First-principles data

DFT (PBE) run on In₂O₃ (Fdd2, #43) (remark: doubtful) finished: average distance from each atom to its closest neighbor = 2.127 Å, cell parameter a = 10.49 Å, mean distance between the indium site and the 4 closest atoms = 2.188 Å
DFT (PBEsol) run on β-Si₃N₄ finished: theoretical min. direct gap = 4.354 eV [observed: Si3N4 (c (cubic), Fd-3m): band gap 4.8 eV]
PBE+D3(BJ) run on ZrS₂ (P-3m1, #164) (remark: without LO-TO splitting) finished: ω_max(Γ) = 324 cm^-1 [observed: highest zone-centre phonon 335 cm⁻¹ (Raman at room temperature)]
DFT (PBEsol) run on SnHfPb₂O₆ (P4/mmm, #123), at 15 GPa finished: electron effective mass m* = 0.26 m_0
BKS (force field) run on stishovite (SiO₂) (P4₂/mnm, #136), +4.5% uniaxial strain along [110] finished: energy relative to the unstrained structure = 25.99 meV atom⁻¹, stress along the uniaxial loading direction (positive for tension) = 22.68 GPa
DFT (PBEsol) run on AlScLa₂O₆ (I4/m, #87), +1% uniaxial strain along [100] finished: theoretical min. direct gap = 3.495 eV
DFT (PBEsol) run on MnNaSb (P4/nmm, #129), -2% uniaxial strain along [110] finished: average volume per atom = 22.8 Å³ per atom
DFT (PBE) run on SnMgN₂ (Ima2, #46) finished: ρ = 4.088 g/cc, average distance from each atom to its closest neighbor = 2.034 Å, cell parameter a = 5.863 Å, b = 8.291 Å, cell length c = 5.718 Å, mean distance between the tin site and the 4 closest atoms = 2.077 Å
SCAN run on Ni4GeSi3 (P21), -4.5% biaxial strain in the (001) plane, other dimensions held finished: density of states N(E) averaged over approximately E_F ± 0.4 eV = 0.228 states/eV per atom
PBE0 run on NbYBa₂O₆ (Fm-3m, #225) finished: theoretical min. direct gap = 5.151 eV [observed: band gap 3.8 eV (powder, diffuse reflectance)]
HSE03 run on Hf3SnO8 (P-4m2), at 12 GPa finished: theoretical min. direct gap = 4.112 eV
DFT (PBEsol) run on ordered Hg₀.₂₅Zn₀.₇₅Se₀.₅Te₀.₅ (Pmm2, #25), +1.5% uniaxial strain along [100], other dimensions held finished: theoretical VBM–CBM gap = 0.29 eV
PBEsol+U run on Ti₂WHfO₈ (Cmm2, #35) finished: magnetization M = 0.16 μ_B/atom
DFT (PBE) run on PtNiGeSi (Pm) finished: density of states N(E) averaged over approximately E_F ± 0.2 eV = 0.279 states/eV per atom
GFN1-xTB (tight binding) run on osbornite (TiN), +3.6% biaxial strain in the (001) plane, other dimensions held finished: energy relative to the unstrained structure = 39.55 meV atom⁻¹, direction-averaged in-plane stress σ_ip (positive for tension) = 15.79 GPa
GW (G0W0 from PBEsol) run on SnSSe (P-3m1), -0.8% biaxial strain in the (0001) plane finished: theoretical min. direct gap = 1.681 eV
PET-OMat-S (machine-learned potential) run on PbCs₂GeCl₆ (P4/mmm, #123) finished: G_VRH = 10.78 GPa, VRH-averaged elastic modulus E = 28.02 GPa, elastic stiffness constant C11 = 50.47 GPa, elastic stiffness constant C12 = 9.80 GPa, elastic stiffness constant C13 = 9.75 GPa, elastic stiffness constant C33 = 50.04 GPa
DFT (PBE) run on Te (Pm-3m), +4.5% shear strain between [110] and [001] (remark: doubtful: the differences between the cells may be largely numerical noise or rounding) finished: density of states N(E) averaged over approximately E_F ± 0.2 eV = 0.599 states/eV per atom
PET-OMat-S (machine-learned potential) run on TaMoIrAg (Pmm2) finished: lowest Γ-point phonon frequency excluding acoustic modes (imaginary reported as negative) = 59.50 cm^-1
DFT (PBE) run on ordered In₀.₆Al₀.₄As₀.₄Sb₀.₆ (R3m, #160), +1% biaxial strain in the (0001) plane finished: energy relative to the unstrained structure = 1.791 meV atom⁻¹, direction-averaged in-plane stress σ_ip (positive for tension) = 0.921 GPa
DFT (LDA) run on Ti2C (Fd-3m), +1.6% biaxial strain in the (110) plane, other dimensions held finished: density of states N(E) averaged over approximately E_F ± 0.4 eV = 0.534 states/eV per atom
SCAN run on Li2AgBi (Pm-3m) (remark: doubtful) finished: density of states N(E) averaged over approximately E_F ± 0.4 eV = 0.321 states/eV per atom
SCAN run on Ge₁₁C (P3m1, #156) finished: density of states N(E) averaged over approximately E_F ± 0.4 eV = 0.074 states/eV per atom
DFT (PBE) run on Mn₆Er₃Ge₂ (Im-3m, #229) finished: average volume per atom = 16.8 Å³ per atom
DFT (PBEsol) run on rock-salt AgCl finished: G_VRH = 7.74 GPa, VRH-averaged elastic modulus E = 22.21 GPa, elastic stiffness constant C11 = 77.88 GPa, elastic stiffness constant C12 = 46.70 GPa, elastic stiffness constant C44 = 4.64 GPa [observed: shear modulus 8.1 GPa (rocksalt), Young's modulus 20 GPa, C11 75.85 GPa (single crystal, 20 K, ultrasonic), C12 36.2 GPa (single crystal, 293 K, ultrasonic), C44 6.89 GPa (at a low temperature, from ultrasonic speeds of sound, on a single crystal)]
PET-OMat-S+D3(BJ) (machine-learned potential) run on B₃V₃N₈ (Pm, #6) finished: average volume per atom = 9.6 Å³ per atom
SevenNet-l3i5 (machine-learned potential) run on MoSiC₂ (P-4m2, #115) (remark: doubtful: it relaxed to a cell whose proportions differ from the given one's by over 8%) finished: enthalpy of formation = 0.33 eV/atom
DFT (r2SCAN) run on ordered Ba₀.₅Sr₀.₅MnO₃ (Fm-3m, #225) (remark: not the ground state; doubtful: it includes the strain energy of another functional's geometry) finished: enthalpy of formation = -2.52 eV/atom
PET-OMAD-S+D3(BJ) (machine-learned potential) run on Si2GeO6 (C222), +1% biaxial strain in the (001) plane finished: average volume per atom = 14.6 Å³ per atom
PBEsol+D3 run on wurtzite CdTe (P63mc) finished: average volume per atom = 33.4 Å³ per atom [observed: CdTe (F-43m): volume 34.01 Å³/atom (diffraction)]
GW (G0W0 from PBE) run on Au₃CsSe₂ (P-3m1, #164), -0.75% biaxial strain in the (10-10) plane finished: theoretical VBM–CBM gap = 1.97 eV
DFT (r2SCAN) run on Si₂CGe (P-4m2, #115), -1% biaxial strain in the (001) plane finished: average volume per atom = 14.9 Å³ per atom